Computed values

[DFT (PBEsol)] rhombohedral Ga5 In2 P4 Sb3 [R3m]: theoretical bandgap = 0.00 eV
[HSE06 hybrid DFT] NaInHfF6 [P312], +3% biaxial strain in the (10-10) plane: theoretical bandgap = 5.68 eV
[WC] SnVMoS6 [P3m1], at 2 GPa: theoretical bandgap = 0.00 eV
[HSE06+D3(BJ)] hexagonal Ga1 Hg1 S1 Se1 [P6_3mc], constrained to the InGaSSe lattice: theoretical bandgap = 0.00 eV
[HSE06 hybrid DFT] trigonal Ge6 Si1 Sn5 [P3m1]: theoretical bandgap = 0.00 eV
[WC] hexagonal Ga1 Ge1 Ta2 [P6_3/mmc]: theoretical bandgap = 0.00 eV
[HSE06 hybrid DFT] VPO5 [P42/mbc], +2% uniaxial strain along [001], other dimensions held: theoretical bandgap = 3.35 eV
[HSE06 hybrid DFT] TiRh4Zn2Ge [P4/mmm]: theoretical bandgap = 0.00 eV
[HSE06 hybrid DFT] monoclinic B3 Nb2 V2 [C2/m], constrained to the Nb2V2C3 lattice: theoretical bandgap = 0.00 eV
[rev-vdW-DF2] CdSnSi2O6 [R-3]: theoretical bandgap = 1.28 eV
[SCAN+rVV10] tetragonal Cr1 Cu2 Se4 [I-42m], uniaxially strained by +2% along [001]: theoretical bandgap = 0.23 eV
[DFT (PBEsol)] TbPt2Si2 [I4/mmm]: theoretical bandgap = 0.00 eV
[DFT-LDA] monoclinic Cd2 Pb4 S1 Se4 Te1 [C2], under biaxial strain of +1.6% in the (100) plane: theoretical bandgap = 0.34 eV
[r2SCAN meta-GGA] monoclinic As3 Ga5 N1 P1 [Cm], under 2 GPa: theoretical bandgap = 0.33 eV
[r2SCAN meta-GGA] MoPSb [Cmc21], -1.6% biaxial strain in the (100) plane: theoretical bandgap = 0.00 eV
[GW (G₀W₀@r2SCAN)] wolframite-type MgWO4, under biaxial strain of +0.5% in the (001) plane: theoretical bandgap = 5.36 eV [experimental value: unstrained MgWO4 (wolframite, monoclinic, P2/c): band gap = 4.06 eV]